Benchmark for Ag3BO3-I (R32)

### Volume
| source | value | notes |
|---|---|---|
| HSE06 | 14.48 Å³/atom | calculated |
| PBE | 14.02 Å³/atom | calculated |
| experiment | 13.59 Å³/atom | diffraction |